Simulation summary

## monoclinic Sc2S3 [C2/m, #12], (0 1 0)-oriented surface, 21.9 Å slab
GGA-PBEsol results
E_vac − E_VBM: 5.4 eV

## monoclinic Al4GeO8 [C2/m, #12], (0 0 1)-oriented surface, 15.2 Å slab
LAK results
E_vac − E_VBM: 6.9 eV

## rhombohedral CsICl2 [R-3m, #166], (11-20)-oriented surface, 9.0 Å slab
HSE06@PBE results
E_vac − E_VBM: 6.4 eV

## t-HfO2, (1 0 0)-oriented surface, 8.8 Å slab
HSE06@PBE results
E_vac − E_VBM: 6.2 eV

## cubic CsO4Cl, (0 0 1)-oriented surface, 4.0 Å slab
r²SCAN results
E_vac − E_VBM: 7.2 eV

## Si2GeSn [R3m], (11-20) surface, 8.2 Å film, hydrogen-capped
HSE results
E_vac − E_VBM: 5.0 eV

## tetragonal Rb2ClBr [P4/mmm, #123], (1 1 0)-oriented surface, 8.7 Å slab
PW91 results
E_vac − E_VBM: 5.4 eV

## monoclinic HfSn2Se6 [C2/m, #12], 2D sheet, 1-layer-thick film
optB88-vdW results
E_vac − E_VBM: 6.2 eV

## trigonal Al5InN6 [P31m, #157], (10-10)-oriented surface, 4.8 Å slab
GGA-PBE results
E_vac − E_VBM: 5.6 eV

## Sb2Se3 [Pnma], sheet, 2 layers
PBE+D3(BJ) results
E_vac − E_VBM: 5.0 eV
measured: Sb2Se3 (orthorhombic, Pbnm setting, Pnma): ionisation energy 5.13 eV ((100) face, XPS valence band edge and secondary electron cut-off)

## Pb2SSe [P4/nmm], (100) surface, 8.5 Å film
LDA results
E_vac − E_VBM: 4.8 eV

## trigonal HfSiC2 [P3m1, #156], (11-20)-oriented surface, 5.0 Å slab
LDA results
E_vac − E_VBM: 3.9 eV